Formula; Symmetry; Case; experiment; Method; Remark; Result
D03 GaFe3; -; -; ordered moment 1.7 μB (for Fe); SCAN; -; "density of states within about 0.2 eV of the Fermi level 0.992 states/eV per atom; mean Fermi velocity 2.760 10⁵ m/s; spin polarisation near the Fermi level -65.28 %; largest spin moment on one atom 2.615 μB"
NiPtCoFe; Pmmm; -1% uniaxial deformation along [010]; -; LDA; -; "density of states within about 0.2 eV of the Fermi level 0.760 states/eV per atom; spin polarisation near the Fermi level -29.69 %; largest spin moment on one atom 2.798 μB; energy relative to the unstrained cell 0.552 meV/atom; uniaxial stress, positive in tension -1.752 GPa"
zeta′-GaAg2; -; ε_biax = +1% in the (0001) plane, all other strains zero; -; PBEsol; doubtful; density of states within about 0.2 eV of the Fermi level 0.303 states/eV per atom
W2NbS6; -; two-dimensional crystal; -; GFN1-xTB (tight binding); -; density of states within about 0.2 eV of the Fermi level 0.631 states/eV per atom
LiAg2; P-62m; -3.6% uniaxial strain along [1-100], other dimensions held; -; PBE; doubtful: the k-mesh, or the interpolation on it, may be too coarse; density of states within about 0.2 eV of the Fermi level 0.250 states/eV per atom
Ag6NBr3; Fm-3m; -; -; PBE+D4; doubtful; density of states within about 0.2 eV of the Fermi level 0.041 states/eV per atom
Cr2PAs; P-6m2; at 3 GPa; -; optB88-vdW; -; "density of states within about 0.2 eV of the Fermi level 0.638 states/eV per atom; spin polarisation near the Fermi level 24.22 %; largest spin moment on one atom 2.131 μB"
zirconium monosilicide; Fm-3m; same cell size and shape as ZrAs; -; rVV10; -; "density of states within about 0.2 eV of the Fermi level 0.264 states/eV per atom; mean Fermi velocity 4.247 10⁵ m/s; shear modulus (Hill average) 42.35 GPa; Young's modulus (Hill average) 109.9 GPa; elastic constant C11 211.1 GPa; elastic constant C12 30.39 GPa"